{"compound": "MgMnMo2O8", "space_group": "P-1", "system": "2 + 2 superlattice", "method": "SCAN+rVV10", "remark": "not the ground state", "m_e* [mₑ]": 1.63}
{"compound": "Sr3Ca3SeTeS4", "space_group": "C2", "system": "2 + 2 superlattice", "method": "r2SCAN", "remark": "doubtful", "m_e* [mₑ]": 0.41}
{"compound": "RbKNb2O6", "space_group": "Amm2", "system": "1 + 1 superlattice", "method": "LDA", "m_e* [mₑ]": 0.58}
{"compound": "In2BrCl", "space_group": "Pmmn", "system": "4 + 4 superlattice", "method": "r2SCAN", "remark": "doubtful", "m_e* [mₑ]": 0.27}
{"compound": "MgAl2Se2S2", "space_group": "C2", "system": "1 + 1 superlattice", "method": "v2-sregTM", "m_e* [mₑ]": 0.44}
{"compound": "CsScO2", "space_group": "R-3m", "method": "r2SCAN", "m_e* [mₑ]": 0.45}
{"compound": "CdHgC2N4", "space_group": "P-3m1", "system": "3 + 3 superlattice", "method": "HSE06", "m_e* [mₑ]": 0.98}
{"compound": "LaScAg2Cd2P4", "space_group": "P3m1", "system": "1 + 1 superlattice", "method": "BEEF-vdW", "m_e* [mₑ]": 0.62}
{"compound": "MgHgCd2Se4", "space_group": "P2221", "system": "2 + 2 superlattice", "method": "HSE06", "m_e* [mₑ]": 0.12}
{"compound": "LiCuAl2Se2S2", "space_group": "P-4", "system": "2 + 2 superlattice", "method": "HSE06", "m_e* [mₑ]": 0.26}
{"compound": "Ca2Mg2TaNbN6", "space_group": "P1", "system": "2 + 2 superlattice", "method": "r2SCAN", "m_e* [mₑ]": 0.62}
{"compound": "ScInN2", "space_group": "P-4m2", "system": "1 + 1 superlattice", "method": "TASK", "m_e* [mₑ]": 0.30}
{"compound": "wurtzite MgS", "method": "r2SCAN", "m_e* [mₑ]": 0.28}
{"compound": "InGaP2", "space_group": "Cmmm", "system": "1 + 1 superlattice", "method": "r2SCAN", "remark": "doubtful", "m_e* [mₑ]": 0.30, "measured": "InGaP2 (alloy, F-43m): electron mass = 0.092 m_e (film, optically detected cyclotron resonance)"}
{"compound": "LaYZn2As2O2", "space_group": "P21/m", "system": "2 + 2 superlattice", "method": "r2SCAN", "m_e* [mₑ]": 0.25}
{"compound": "Ca2Mg4Se3S3", "space_group": "P2/c", "system": "2 + 2 superlattice", "method": "r2SCAN", "remark": "doubtful", "m_e* [mₑ]": 0.47}
{"compound": "In3GaTe2S2", "space_group": "Pm", "method": "MS0", "m_e* [mₑ]": 0.23}
{"compound": "Ba2SrMgSe2S2", "space_group": "P2/m", "system": "2 + 2 superlattice", "method": "HSE06", "m_e* [mₑ]": 0.44}
{"compound": "delafossite AgAlO2", "space_group": "R-3m", "method": "r2SCAN", "m_e* [mₑ]": 0.51}
{"compound": "BaSr2TeSeS", "space_group": "P1", "system": "2 + 2 superlattice", "method": "PBEsol", "remark": "doubtful", "m_e* [mₑ]": 0.39}
{"compound": "MgCdZn2Se4", "space_group": "Pmm2", "method": "OFR2", "m_e* [mₑ]": 0.13}
{"compound": "KYbSe2", "space_group": "P63/mmc", "method": "revTPSS", "m_e* [mₑ]": 0.51}
{"compound": "RuPSe", "space_group": "P21/c", "method": "PBEsol", "m_e* [mₑ]": 1.31}
{"compound": "MgYCuAs2", "space_group": "P3m1", "method": "PBEsol", "remark": "doubtful: the gap is so narrow that the bands may be inverted", "m_e* [mₑ]": 0.47}